Computed values

1. hexagonal close-packed ruthenium, at 2 gigapascals: LDA calculated band gap 0.00 eV; vs experimental value: Ru (hexagonal, P63/mmc) at ambient pressure: band gap 0 eV (a metal, no gap)
2. cuprite-type silver(I) oxide, -0.8% [110] uniaxial strain: PET-OMat-S (machine-learned potential) lowest optical phonon at the zone centre (negative if imaginary) 32.14 cm⁻¹
3. 1T-niobium disulfide: r2SCAN+rVV10 density of states within about 0.2 eV of the Fermi level 0.605 states/eV per atom, mean Fermi velocity 4.442 10⁵ m/s
4. CuBiTe$_2$ in #166, at 6 gigapascals: r2SCAN change in volume -8.281 %
5. Ga$_2$AlN$_3$ in #156, (10-10)-plane biaxial strain: +2.4%, cell clamped out of plane: HSE06@PBE calculated smallest direct gap 2.964 eV; vs experimental value: Ga2AlN3 (alloy, P63mc): band gap 4.09 eV (film, photoluminescence peak)
6. demicheleite-(Cl) (bismuth sulfochloride): r2SCAN mean electron mass 0.67 m_e
7. Fe$_2$CoNi in #47, +0.5% [010] uniaxial strain: PBEsol density of states within about 0.2 eV of the Fermi level 1.103 states/eV per atom, mean Fermi velocity 2.803 10⁵ m/s, spin polarisation near the Fermi level -36.64 %, largest spin moment on one atom 2.477 μB
8. 3R-MoSe2 in R3m, -0.75% biaxial strain in the (0001) plane: PBE+D3(BJ) mean electron mass 0.52 m_e; vs experimental value: MoSe2 (P63/mmc): electron mass 0.8 m_e (monolayer)